First-principles data

Ta4Mo3PtC6 (P-6m2) / r2SCAN meta-GGA / net spin moment: 0.00 Bohr magnetons per atom
ZnAl2As2Te (Cc) / HSE06 hybrid DFT / p-type Fermi surface complexity factor calculated with the HSE06 hybrid functional: 1.3 / smallest eigenvalue of the HSE06 hole effective mass tensor: 0.35 m_0 / largest eigenvalue of the HSE06 hole effective mass tensor: 0.68 m_0 / minimum vertical separation between the two highest valence bands near the VBM (HSE06): 0.03 eV / assured hole Fermi surface complexity factor (HSE06): 1.3 / assured hole DOS mass mdh calculated with the HSE06 hybrid functional: 0.60 m_0
PbO (Im-3) / HSE06 hybrid DFT / E_form: -0.99 eV per atom; vs experimental value: PbO (α, tetragonal, P4/nmm): formation enthalpy -219 kJ/mol
Ir24Zn13Si11 (P-3m1) / r2SCAN meta-GGA / net spin moment: 0.00 Bohr magnetons per atom
Na7Be8MnSiO4(AsO4)7 (C2) / r2SCAN meta-GGA / calculated electronic band gap: 3.53 eV
KSr2Y2Ge2O8(AsO4) (I4_1/acd) / HSE06 hybrid DFT / atomic volume: 14.3 Å^3/atom
MgBeF4 (Cmcm) / r2SCAN meta-GGA / ρ_calc: 2.87 g/cm³ / E_compound − E_competing phases: 35 meV atom⁻¹ / energy of cohesion: 5.14 eV per atom
CsTa8Si2Te8 (C222) / r2SCAN meta-GGA / E_form: -0.68 eV per atom
LaNiSn (Pnma) / r2SCAN meta-GGA / E_form: -0.65 eV per atom
RbReO4 (I41/a), (001) surface / r2SCAN+rVV10 / ionization potential: 7.80 eV
TiHg2 (P6_3/mmc), face: (0 0 1) / a learned potential, on slabs that it relaxed and DFT didn't / area-weighted surface energy of the Wulff shape (MLIP-relaxed slabs, no DFT relaxation): 0.97 J m-2 / area fraction of the dominant facet family in the Wulff shape (MLIP-relaxed slabs, no DFT relaxation): 48 % / flatness of the equilibrium crystal shape from slabs relaxed with a machine-learning potential rather than DFT: 1 / Wulff shape elongation (MLIP-relaxed slabs, no DFT relaxation): 1.25 / sphericity of the equilibrium crystal shape from slabs relaxed with a machine-learning potential rather than DFT: 0.93 / relative area of the {001} form in the equilibrium morphology (slabs optimised with a machine-learning force field, not by DFT): 16 %
BaTe (P6_3/mmc) / r2SCAN+rVV10 / atomic volume: 43.1 Å^3/atom; vs experimental value: BaTe (Fm-3m): volume 42.62 Å³/atom (diffraction)
ZnBe2Te3 (Cc) / r2SCAN+rVV10 / shear elastic modulus: 36 GPa / E: 89 GPa
Ta3C2 (R3m) / r2SCAN meta-GGA / E_form: -0.60 eV per atom
AlSi3C3N (Pmn21) / r2SCAN meta-GGA / E_form: -0.61 eV per atom
(210) Zr15Ag2Hg2Sn surface (P4_2/m) / r2SCAN+rVV10 / E_surf: 2.12 J m-2